DFT results

1. ordered MgGe0.5Sn0.5O3 in Cc, #9, (100)-plane biaxial strain: +1.5%: PBE mean electron effective mass 0.35 electron masses
2. Rb2PdCl4 in P4/mmm: PBE volume 34.4 Å³ per atom
3. CuInSe2 in P-4m2, +2% biaxial strain in the (001) plane, other dimensions held: WC (remark: without LO-TO splitting) highest zone-center phonon frequency 194 cm⁻¹ [experiment: unstrained CuInSe2 (I-42d): highest zone-centre phonon 212 cm⁻¹ (unpolarised far-infrared reflectivity)]
4. Ag2Co2Si2O7 in Ama2, #40: r²SCAN largest spin moment on one atom 2.640 μB
5. Pb2BiTaO6 (lead bismuth tantalum oxide) in Amm2, #38, [001]–[100] shear strain: +2.25%: r²SCAN hole mass (harmonic mean over directions) 0.657 m_e, energy relative to the unstrained cell -0.177 meV/atom, shear stress -0.119 GPa
6. intermetallic CuNiAl in Pmmm, #47: PBEsol (remark: without LO-TO splitting) highest zone-center phonon frequency 403 cm⁻¹
7. GeSi5 in P3m1, -2% biaxial strain in the (0001) plane: Tersoff (force field) volume 19.8 Å³ per atom
8. ordered Ba0.5Sr0.5VO3 in P-6m2, #187, FM state: PBEsol net magnetic moment 0.04 μB per atom
9. SnSi5C6 in P3m1, +1.5% biaxial strain in the (10-10) plane: HSE06@PBE calculated smallest direct gap 3.368 eV
10. PbSnO2, sheet, +2% biaxial strain in its plane: PBE (remark: doubtful) ionization potential 5.41 eV
11. AuGaO3 (gold gallium oxide) in C2/c, #15: WC mean electron effective mass 0.90 electron masses
12. ordered Ge0.25Si0.75 in R3m, #160, (0001)-plane biaxial strain: -1.2%: MACE-MPA-0 (machine-learned potential) (remark: without LO-TO splitting) highest zone-center phonon frequency 414 cm⁻¹ [experiment: Ge0.25Si0.75 (diamond-type random alloy, Fd-3m): highest zone-centre phonon 502 cm⁻¹ (film, 300 K, Raman scattering)]
13. PbBi2TiO6 in R3: PBEsol mean electron effective mass 0.92 electron masses
14. vacancy-ordered double perovskite rubidium hexachlorotitanate in Fm-3m, #225: HSE06 calculated band gap 3.53 eV
15. 8H-SiC in P63mc, +0.8% uniaxial strain along [1-100]: PET-MAD-S 1.6+D3(BJ) (machine-learned potential) energy relative to the unstrained cell 0.933 meV/atom, uniaxial stress, positive in tension 3.527 GPa
16. ordered Cd0.5Zn0.5S in P-4m2, #115, cell parameters taken from CdZnSe2: Stillinger-Weber (force field) lowest optical phonon at the zone centre (negative if imaginary) 137.4 cm⁻¹
17. Sn2GeSiO8 in Imm2: SevenNet-l3i5 (machine-learned potential) volume 10.8 Å³ per atom
18. ordered BaHf0.5Zr0.5O3 in P4/mmm, #123, uniaxially strained by +4.5% along [100], zero transverse strain: PBE calculated band gap 3.02 eV
19. WMoSe4, sheet, -1% biaxial strain in its plane: PBE calculated band gap 1.49 eV
20. CdLaScO4 (cadmium lanthanum scandium oxide) in I4mm, #107: HSE06 calculated band gap 2.29 eV
21. La3Mn3Al2C2 (lanthanum manganese aluminum carbide) in P-4m2, #115, under 12 GPa pressure: PBEsol net magnetic moment 0.64 μB per atom
22. MnCl2 (manganese(II) chloride) in C2/m, #12, (001)-plane biaxial strain: -3%: rev-vdW-DF2 longest distance from Cl to its first shell of neighbours 2.506 Å, strain normal to the (001) plane 2.263 %
23. Co3AlC in Pm-3m, on the lattice of Co3SnC: PBE density of states within about 0.2 eV of the Fermi level 0.842 states/eV per atom, spin polarisation near the Fermi level 3.79 %, largest spin moment on one atom 0.739 μB
24. ordered EuFe2P1.5As0.5 in Amm2, #38: PBE+U lattice constant a 5.440 Å, lattice constant b 5.438 Å, lattice constant c 11.13 Å